Within PET-OMAD-S (machine-learned potential), WReO6 (No. 51) (+3% strain applied along the [100] axis) is found to have a ΔE vs. the undeformed cell of 8.395 meV per atom and a longitudinal stress in uniaxial tension (+) or compression (−) of 6.775 GPa. HfNiGe2 (No. 31) (+2.4% strain applied along the [001] axis) was studied in SevenNet-0 (machine-learned potential), where its ΔE vs. the undeformed cell equals 2.216 meV per atom and its longitudinal stress in uniaxial tension (+) or compression (−) equals 1.831 GPa. Within DFT-PBEsol, In2Ga3Sb5 (No. 160) is found to have a volume per atom of 30.9 Å³/atom. Within DFT-PBEsol, MnZn3 (No. 65) (remark: not the ground state) is found to have a crystallographic density Dx of 7.814 g/cc, a mean distance to the closest neighbouring atom of 2.653 Å, a unit-cell edge length a of 5.310 Å, a cell parameter along the b axis of 7.427 Å, a unit-cell parameter c of 2.706 Å and a mean Zn-site bond distance (CN = 12) of 2.662 Å. Within HSEsol, a sheet of WTe2 (+2% biaxial strain in its plane) is found to have a calculated E_gap of 1.39 eV. MoW3S8 (No. 44) (biaxial ε∥ = +0.8%, (001) plane) was studied in PBE+D3(BJ), where its unit-cell edge length a equals 3.178 Å, its cell parameter along the b axis equals 24.42 Å, its unit-cell parameter c equals 5.450 Å, its crystallographic density Dx equals 7.099 g/cc, its mean distance to the closest neighbouring atom equals 2.403 Å and its minimum distance from Mo to its nearest neighbors equals 2.405 Å. Within DFT-PBE, LiAgF2 (No. 166) (-1% strain applied along the [1-100] axis) (remark: doubtful) is found to have a reciprocal of the direction-averaged inverse hole effective mass of 1.103 mₑ. PtTe2 (P-3m1) (-1% biaxial strain in the (10-10) plane) was studied in DFT-PBE, where its volume per atom equals 25.6 Å³/atom. In experiments on unstrained PtTe2 (P-3m1), the volume is 24.43 Å³/atom (diffraction). Within DFT-PBE, HfRu2IrO8 (No. 12) (+2.4% strain applied along the [100] axis) is found to have a maximum first-shell Ir–neighbour separation r_max of 2.041 Å and a ⟨ε⊥⟩ of -0.964 %. 4H-SiC (biaxial ε∥ = +1%, (0001) plane) was studied in DFT-PBE, where its me* equals 0.35 mₑ. Experiment gives unstrained SiC (4H, P63mc) an electron mass of 0.4 m_e (per valley with 3 valleys, used for Richardson constant on (0001)). Within GW (G0W0 from PBE), LiInO2 (No. 187) is found to have a calculated minimum direct energy gap of 1.944 eV. SiMo4Ge7 (No. 6) was studied in DFT-PBE, where its formation energy equals -0.20 eV per atom. MgHfSi2O7 (No. 5) was studied in HSE06@PBE, where its calculated minimum direct energy gap equals 6.691 eV. AlGaP2 (P-4m2) was studied in DFT-PBE, where its unit-cell edge length a equals 3.896 Å, its unit-cell parameter c equals 5.504 Å, its crystallographic density Dx equals 3.153 g/cc and its mean distance to the closest neighbouring atom equals 2.383 Å. Within PBE0, GaAlPSb (No. 6) is found to have a calculated E_gap of 1.56 eV. Sn2PbSi5 (No. 8) was studied in MACE-MPA-0 (machine-learned potential), where its bulk modulus K equals 55 GPa. Within DFT-PBEsol, stishovite (SiO2) is found to have a volume per atom of 7.9 Å³/atom. Experimentally, it has a volume of 7.79 Å³/atom (diffraction). In3Ga3S2Se4 (Cm) (-2.25% biaxial strain in the (001) plane) was studied in SevenNet-0+D3(BJ) (machine-learned potential), where its ΔE vs. the undeformed cell equals 5.285 meV per atom and its direction-averaged in-plane stress σip (positive for tension) equals -1.519 GPa. Within PBE+D3(BJ), Cs (Im-3m) is found to have a bulk modulus K of 2 GPa. When Cs (Im-3m) is measured, the bulk modulus is 2 GPa (measurement temperature between 1 and 300 K). Tl2BiSbS4 (No. 12) was studied in DFT-PBEsol, where its volume per atom equals 25.5 Å³/atom. CsVAs2Te7 (No. 5) was studied in DFT (r2SCAN) (remark: doubtful: it includes the strain energy of another functional's geometry), where its formation energy equals -0.26 eV per atom. CuInSe2 (No. 160) (+2% strain applied along the [11-20] axis) was studied in DFT-PBEsol, where its ⟨ε⊥⟩ equals -0.693 %. Hf2Pt2S7Se (Cm) was studied in DFT-PBEsol, where its volume per atom equals 20.6 Å³/atom. Within PET-MAD-S 1.6 (machine-learned potential), ZnO (No. 216) (biaxial ε∥ = +2%, (111) plane) (remark: without LO-TO splitting) is found to have a highest phonon wavenumber at q = 0 (without LO–TO splitting) of 373 1/cm. In the lab, unstrained ZnO (P63mc) shows a highest zone-centre phonon of 551.7 cm⁻¹ (single crystal, 10 K, inelastic neutron scattering). Within EAM (force field), fluorite-type AuAl2 (-0.8% strain applied along the [001] axis) is found to have a ΔE vs. the undeformed cell of -0.166 meV per atom and a longitudinal stress in uniaxial tension (+) or compression (−) of 0.329 GPa. Within PET-OMAD-S+D3(BJ) (machine-learned potential), BAl7N8 (No. 6) is found to have a volume per atom of 9.7 Å³/atom. Within DFT-PBE, MoGeO4 (No. 119) (remark: doubtful: it includes the strain energy of another functional's geometry) is found to have a formation energy of -1.55 eV per atom. Within PET-OMat-S (machine-learned potential), LaYAl2O6 (No. 123) is found to have a volume per atom of 10.6 Å³/atom. Cs2CaF4 (No. 139) was studied in MACE-MPA-0 (machine-learned potential), where its volume per atom equals 22.6 Å³/atom. Within DFT-PBEsol, a two-dimensional crystal of GaTe (in-plane εxx = εyy = +1.5%) is found to have a ΔE vs. the undeformed cell of 3.289 meV per atom and an average in-plane stress (tensile positive) of 1.065 N/m. AlBN2 (No. 187) was studied in PBE+D3 (remark: doubtful), where its reciprocal of the direction-averaged inverse hole effective mass equals 1.943 mₑ. SrCoNO2 (P4/mmm) was studied in DFT-PBEsol, where its magnetization M equals 0.07 Bohr magnetons per atom.